beta-NaFeO2 was studied in optB88-vdW, where its average volume per atom equals 13.5 Å^3/atom. Experimentally, it has a volume of 13.60 Å³/atom (diffraction).

Within GGA-PBE, skutterudite RhAs3 is found to have an average volume per atom of 19.6 Å^3/atom. In the lab, RhAs3 (Im-3) shows a volume of 18.86 Å³/atom (diffraction).

alpha-BeCl2 was studied in PET-OMATPES (a learned potential that was trained on r2SCAN), at its own relaxed structure and not DFT's, where its average volume per atom equals 23.6 Å^3/atom. As measured, it has a volume of 22.58 Å³/atom (diffraction).

Within r2SCAN-L, perovskite KCuF3 (I4/mcm, #140) is found to have an average volume per atom of 13.3 Å^3/atom. In experiments on it, the volume is 13.48 Å³/atom (diffraction).

Within r2SCAN+D3, Cu3Au-type PtCu3 is found to have an average volume per atom of 12.2 Å^3/atom.

Within r2SCAN+rVV10, MoF5 (C2/m, #12) is found to have an average volume per atom of 13.3 Å^3/atom. As measured, it has a volume of 14.65 Å³/atom (diffraction).

spinel Na2WO4 was studied in GGA-PBE, where its average volume per atom equals 14.1 Å^3/atom. In the lab, it shows a volume of 13.59 Å³/atom (298 K, diffraction).

Within revTPSS, D022 VNi3 is found to have an average volume per atom of 10.7 Å^3/atom. In the lab, it shows a volume of 11.31 Å³/atom (diffraction).

Within GGA-PBE, EuCdGeS4 (Ama2, #40) is found to have an average volume per atom of 24.5 Å^3/atom.

Within PBE0, PdTe2 (P-3m1, #164) is found to have an average volume per atom of 24.7 Å^3/atom. When it is measured, the volume is 23.90 Å³/atom (113 K, diffraction).

Within vdW-DF-cx, TiBr2 (P-3m1) is found to have an average volume per atom of 23.9 Å^3/atom.

Within HSEsol, yellow-phase CsPbI3 is found to have an average volume per atom of 44.1 Å^3/atom. In the lab, CsPbI3 (Pnma) shows a volume of 44.51 Å³/atom (295 K, diffraction).

B2 YAu (Pm-3m) was studied in GGA-PBE, where its average volume per atom equals 23.4 Å^3/atom. Experimentally, it has a volume of 22.54 Å³/atom (diffraction).

Within AM05, Tl2Hg3Te4 (C2/c, #15) is found to have an average volume per atom of 32.3 Å^3/atom. When it is measured, the volume is 31.42 Å³/atom (293 K, diffraction).

Within HSEsol, hexagonal La2O3 (P-3m1, #164) is found to have an average volume per atom of 15.9 Å^3/atom. In experiments on La2O3 (Ia-3), the volume is 18.62 Å³/atom (diffraction).

Heusler Mn2VAl (Fm-3m) was studied in PBE0, where its average volume per atom equals 15.1 Å^3/atom.

scacchite (MnCl2) (R-3m, #166) was studied in r²SCAN, where its average volume per atom equals 23.8 Å^3/atom.

Within r2SCAN0, P-phase NaNbO3 is found to have an average volume per atom of 11.6 Å^3/atom. When NaNbO3 (Pbcm) is measured, the volume is 11.88 Å³/atom (diffraction).

Within GGA-PBE, RbAg2SbS4 (P3_221, #154) is found to have an average volume per atom of 27.7 Å^3/atom. When it is measured, the volume is 26.49 Å³/atom (diffraction).

CrB-type ScSi was studied in PBE+D3, where its average volume per atom equals 17.5 Å^3/atom.

Na2CdGe2S6 (Cc, #9) was studied in revPBE+D3, where its average volume per atom equals 23.1 Å^3/atom. When it is measured, the volume is 23.99 Å³/atom (296 K, diffraction).

Within RPBE, gamma-CuBr (F-43m) is found to have an average volume per atom of 24.9 Å^3/atom. When it is measured, the volume is 23.03 Å³/atom (diffraction).

SrZrO3 (Pnma, #62) was studied in HSE06+D3, where its average volume per atom equals 13.4 Å^3/atom. As measured, it has a volume of 13.79 Å³/atom (diffraction).

Within r2SCAN+D4, Cs2MgSn3Se8 (P2_12_12_1, #19) is found to have an average volume per atom of 34.0 Å^3/atom. As measured, it has a volume of 33.29 Å³/atom (293 K, diffraction).